DFT results

P, two-dimensional (2D) nanosheet, ε_biax = +1.6% in plane; revPBE; energy relative to the unstrained cell: 4.464 meV/atom; mean in-plane stress, positive in tension: 1.108 N/m
NbPt2Se6 (P-3m1), +1.8% shear strain between [1-100] and [0001]; rev-vdW-DF2; density of states within about 0.2 eV of the Fermi level: 0.373 states/eV per atom; energy relative to the unstrained cell: 0.470 meV/atom; shear stress: 0.385 GPa
YTlBr4 (Cmmm); DFT (LDA); theoretical band gap: 2.40 eV
Tb4Mn5Co3 (P63/mmc); DFT-PBE; formation energy: 0.00 eV/atom
rhombohedral ScInO3 (R3c); DFT-PBE; formation energy: -2.50 eV/atom
Cd2ZnSeTe2 (P3m1), +1.6% biaxial strain in the (10-10) plane; Stillinger-Weber (force field); volume: 30.3 Å³/atom
orthorhombic BN (Fmm2), -3.6% biaxial strain parallel to (010); optB88-vdW (remark: without LO-TO splitting); highest zone-center phonon frequency: 1568 cm-1; vs experimental value: unstrained BN (hexagonal, AA' stacking, P63/mmc): highest zone-centre phonon = 1366 cm⁻¹ (Raman spectroscopy)
zinc blende HfC, +2.4% axial strain along [111] at fixed cross-section; rev-vdW-DF2 (remark: without LO-TO splitting); highest zone-center phonon frequency: 538 cm-1
monoclinic ordered In0.2Al0.8P0.5Sb0.5 (Cm), uniaxial strain ε = +1.5% along [010]; DFT-PBE; hole mass (harmonic mean over directions): 0.336 m_e; energy relative to the unstrained cell: 1.569 meV/atom; uniaxial stress, positive in tension: 1.282 GPa
Sn2SiGeO8 (Cmmm); DFT (LDA); hole mass (harmonic mean over directions): 1.398 m_e
rhombohedral ordered Hg0.5Zn0.5Se0.5Te0.5 (R3m), -1% biaxial strain parallel to (10-10); DFT-PBEsol; theoretical band gap: 0.00 eV
tetragonal BaPd2CSe (P4mm), (100) biaxial strain, ε_∥ = +2%, ε_⊥ = 0; SCAN; density of states within about 0.2 eV of the Fermi level: 0.325 states/eV per atom
orthorhombic Nb3VO8 (Cmmm), uniaxial strain ε = -1% along [010]; DFT-PBEsol (remark: not the ground state); volume: 11.2 Å³/atom
cubic CoFe2O4 (Fd-3m), P = 5 GPa; optB86b-vdW; density of states within about 0.4 eV of the Fermi level: 0.787 states/eV per atom; spin polarisation near the Fermi level: -88.75 %; largest spin moment on one atom: 2.226 μB
monoclinic ordered Hf0.5Zr0.5O2 (P2_1), -1.6% biaxial strain parallel to (100); DFT-PBE; lattice constant a: 5.226 Å; lattice constant b: 5.134 Å; lattice constant c: 5.266 Å; density: 7.957 g/cm³; mean distance to the nearest neighbour: 2.078 Å; shortest distance from Hf to its first shell of neighbours: 2.039 Å
tetragonal W2V3C5 (I-4m2); PET-MAD-S 1.6 (machine-learned potential); shear modulus (Hill average): 56.41 GPa; Young's modulus (Hill average): 156.1 GPa; elastic constant C11: 292.3 GPa; elastic constant C12: 178.8 GPa; elastic constant C13: 192.8 GPa; elastic constant C33: 301.6 GPa
triclinic PbFeMoO5 (P-1); PBE+U; volume: 18.2 Å³/atom
antifluorite Mg2Si; DFT (LDA); theoretical band gap: 0.24 eV; vs experimental value: band gap = 0.77 eV (extrapolated to 0 K)
hexagonal Cu2InAlO5 (P6_3/mmc); MACE-MPA-0 (machine-learned potential) (remark: without LO-TO splitting); highest zone-center phonon frequency: 527 cm-1
SnPtS4, two-dimensional (2D) nanosheet, ε_biax = +3.6% in plane; DFT-PBEsol; mean distance to the nearest neighbour: 2.434 Å; height between the outermost atoms: 2.678 Å; shortest distance from Pt to its first shell of neighbours: 2.392 Å; longest distance from Pt to its first shell of neighbours: 2.413 Å
orthorhombic ordered Hf0.5Ti0.5Ge (Pmma), -3.6% axial strain along [001] at fixed cross-section; WC; density of states within about 0.2 eV of the Fermi level: 0.477 states/eV per atom
TaNbWC3 (P3m1); DFT-PBE; formation energy: -0.37 eV/atom
cubic Pb2ZrNbO6 (Fm-3m), +1.6% biaxial strain parallel to (001); PET-MAD-S 1.6 (machine-learned potential); volume: 14.1 Å³/atom
rhombohedral Pd3Pb2S2 (R-3m), uniaxial strain ε = -2% along [11-20]; DFT-PBEsol; volume: 20.0 Å³/atom
tetragonal LaYAl2O6 (I-42m); DFT-PBEsol; lattice constant a: 5.257 Å; lattice constant c: 7.538 Å; density: 6.022 g/cm³; mean distance to the nearest neighbour: 1.993 Å
hexagonal Sn2GeO3 (P-6m2); DFT-PBE; density of states within about 0.2 eV of the Fermi level: 0.125 states/eV per atom
rhombohedral Fe3Co4 (R-3m), uniaxial strain ε = +0.8% along [11-20]; DFT (LDA); volume: 9.6 Å³/atom
rhombohedral Mg2TiSiO6 (R3), uniaxial strain ε = +2% along [0001]; PBE0 (remark: doubtful: it includes the strain energy of another functional's geometry); energy relative to the unstrained cell: 6.844 meV/atom
tetragonal ordered Hf0.2Zr0.8O2 (I4/mmm), -1.5% biaxial strain parallel to (001); SCAN; hole mass (harmonic mean over directions): 0.724 m_e
CoNiCuAl (P4mm); DFT-PBEsol; volume: 11.4 Å³/atom
cubic Co (Fm-3m), (110) biaxial strain, ε_∥ = +1%, ε_⊥ = 0; MEAM (force field); energy relative to the unstrained cell: 3.052 meV/atom; mean in-plane stress, positive in tension: 4.317 GPa
tetragonal ordered CdS0.5Se0.5 (P-4m2); Stillinger-Weber (force field); volume: 26.2 Å³/atom